| Crystal | Symmetry | System | Theory | Remark | Result | expt. |
|---|---|---|---|---|---|---|
| NbMoAs2 | Imm2 | - | PBEsol | - | bulk elastic modulus 190 GPa | - |
| NaAsSe$_{2}$ | R$\bar{3}$m | - | PET-OMat-S (machine-learned potential) | - | volume 23.7 A^3/atom | NaAsSe2 (Pc): volume = 25.47 Å³/atom (100 K, diffraction) |
| Ge$_{3}$Si$_{11}$ | R3m | +0.8% [1$\bar{1}$00] uniaxial strain | PBEsol | - | strain-induced change in total energy 0.623 meV/atom; uniaxial stress (+ tensile, − compressive) 1.215 GPa | - |
| In3AlN4 | R-3m | - | PBEsol | - | volume 11.4 A^3/atom | - |
| MgCr$_{2}$SnO$_{6}$ | R3 | - | r2SCAN | - | volume 10.4 A^3/atom | - |
| Ca$_{2}$MnN$_{2}$ | C2/m | - | optB88-vdW | - | maximum local spin moment 1.880 μ_B | - |
| In$_{2}$Al$_{2}$As$_{3}$Bi | Pmm2 | - | PET-OMat-S (machine-learned potential) | without LO-TO splitting | highest phonon wavenumber at q = 0 (without LO–TO splitting) 328 cm^-1 | - |
| orthorhombic InGaAl3As5 | Imm2 | - | r2SCAN | - | lowest ω$_{opt}$(Γ) (< 0 if imaginary) 54.45 cm^-1; mean high-frequency relative permittivity 9.473; direction-averaged n(0) 3.078 | - |
| BaSrSn$_{2}$S$_{4}$ | P2/m | using the BaSrSn$_{2}$Se$_{4}$ cell parameters | PBEsol | - | lowest ω$_{opt}$(Γ) (< 0 if imaginary) -75.16 cm^-1 | - |
| Gd$_{3}$GaC | Pm$\bar{3}$m | - | optPBE-vdW | - | volume 23.8 A^3/atom | - |
| CoNi$_{3}$Fe$_{2}$ | P2/m | - | SevenNet-l3i5 (machine-learned potential) | without LO-TO splitting | highest phonon wavenumber at q = 0 (without LO–TO splitting) 279 cm^-1 | - |
| EuC2 | I4/mmm | - | PET-OMat-S (machine-learned potential) | - | formation energy -0.11 eV atom⁻¹ | EuC2 (phase not stated): formation enthalpy = -37.9 kJ/mol |
| Ca2SSe | P4/mmm | +1.5% biaxial strain in the (001) plane | HSE06 | - | calculated direct gap E$_{g}$,dir 3.262 eV | - |
| Pt$_{4}$InGa$_{3}$Ge$_{4}$ | P$\bar{4}$3m | - | LDA | - | D(E) averaged from about 0.4 eV below to about 0.4 eV above E$_{F}$ 0.324 states/eV per atom | - |
| Zr3SSeTe4 | #156 | +2% biaxial strain in the (0001) plane | rVV10 | - | lowest ω$_{opt}$(Γ) (< 0 if imaginary) 18.73 cm^-1 | - |
| BaPtZn | P6$_{3}$/mmc | ε = +2% along [11$\bar{2}$0], all other strain components zero | HSE06 | - | lowest ω$_{opt}$(Γ) (< 0 if imaginary) 45.95 cm^-1 | - |
| V3Zn6Al2Ga | C2/m | - | PET-OMat-S (machine-learned potential) | without LO-TO splitting | highest phonon wavenumber at q = 0 (without LO–TO splitting) 322 cm^-1 | - |
| In$_{2}$GaPBi$_{2}$ | P3m1 | - | PET-OMat-S (machine-learned potential) | - | volume 33.3 A^3/atom | - |
| Hf$_{3}$SnO$_{8}$ | I$\bar{4}$2m | - | r2SCAN | - | volume 11.2 A^3/atom | - |
| MgCdZn2Te4 | Amm2 | - | PBEsol | - | harmonic mean of the directional hole effective masses 0.276 m₀ | - |
| K2HfRuO6 | Fm-3m | on the lattice of K2NbRuO6 | rev-vdW-DF2+SOC | - | calculated electronic band gap 0.00 eV | - |
| rock-salt NaBr | Fm-3m | - | r2SCAN | - | volume 26.4 A^3/atom | volume = 26.64 Å³/atom (diffraction) |
| MoRh$_{6}$Si | P4/mmm | - | r2SCAN | - | volumetric mass density 11.27 g cm⁻³; mean nearest-neighbour distance 2.676 Å; lattice parameter a 5.358 Å; c-axis length 3.806 Å; Si-site bond length averaged over the 12 nearest neighbours 2.685 Å | - |
| W$_{3}$Fe$_{5}$ | P4/mmm | - | LDA | - | magnetic moment 1.01 μB per atom | - |